| Formula | Symmetry | System | experimental value | Functional | Remark | Result |
|---|---|---|---|---|---|---|
| chalcopyrite CdGeAs2 | I-42d | substitutional Ru impurity at the Ge site (Ru_{Ge}), x_Ru = 10% | undoped CdGeAs2 (I-42d): band gap 0.53 eV (0 K) | MN15 | doubtful | calculated widest gap in the density of states around EF 1.903 eV; calculated occupied-unoccupied gap 1.903 eV |
| ScInGaN3 | C2/m | neutral Sc-site vacancy (V_{Sc}), cell size N_atoms = 24 | - | HSE06 | - | calculated widest gap in the density of states around EF 1.172 eV; calculated occupied-unoccupied gap 0.000 eV; total magnetization of the cell 3 μB; largest atomic spin magnetic moment 0.635 μB |
| Ca2LaNbO6 | R3 | P substituting for O (next to 2 Ca, 1 La and 1 Nb), 1 in 18 | - | HSE06 | - | calculated widest gap in the density of states around EF 1.421 eV; calculated occupied-unoccupied gap 1.421 eV; total magnetization of the cell 1 μB; largest atomic spin magnetic moment 0.552 μB |
| ilmenite-type CuVO3 | R-3 | Sr substituting for V, 1 in 8 | - | DD-PBE0 | - | calculated widest gap in the density of states around EF 0.480 eV; calculated occupied-unoccupied gap 0.162 eV; total magnetization of the cell 3 μB; largest atomic spin magnetic moment 0.410 μB |
| ZrS2I2 | - | substitutional As impurity at the S site (As_{S}) (site 2 of 2) in a sheet, 1 in every 12 substituted | - | r²SCAN+rVV10 | - | calculated widest gap in the density of states around EF 0.649 eV; calculated occupied-unoccupied gap 0.649 eV |
| ordered In0.875Ga0.125Se0.5S0.5 | P1 | - | - | M06-HF | - | calculated widest gap in the density of states around EF 5.656 eV; calculated occupied-unoccupied gap 5.656 eV |
| ordered AlP0.25As0.75 | Pm | - | - | LDA | - | calculated widest gap in the density of states around EF 1.665 eV; calculated occupied-unoccupied gap 1.665 eV |
| Si15Cl | Cm | widely separated impurity pair | - | B3PW91 | doubtful | calculated widest gap in the density of states around EF 0.873 eV; calculated occupied-unoccupied gap 0.873 eV |
| HfSnS4 | C2/m | neutral Hf-site vacancy (V_{Hf}), cell size N_atoms = 36 | - | HSE06+D3(BJ) | - | calculated widest gap in the density of states around EF 1.127 eV; calculated occupied-unoccupied gap 1.127 eV |
| wurtzite ZnO | P63mc | Se substituting for Zn, 1 in 18 | undoped ZnO (hexagonal, P63mc): band gap 3.3 eV | evGW0@r²SCAN | - | calculated widest gap in the density of states around EF 1.924 eV; calculated occupied-unoccupied gap 1.924 eV |
| α-V2O5 | Pmmn | Ta substituting for V, 1 in 8 | undoped V2O5 (orthorhombic alpha-V2O5, Pmmn): optical gap 2.47 eV (powder, UV-Vis absorption) | PBEsol | - | calculated widest gap in the density of states around EF 1.489 eV; calculated occupied-unoccupied gap 1.489 eV |
| Zn7S4Te3 | R3m | substitutional I impurity at the Te site (I_{Te}) (site 1 of 3), 1 in every 9 substituted | - | r2SCAN | doubtful | calculated widest gap in the density of states around EF 0.776 eV |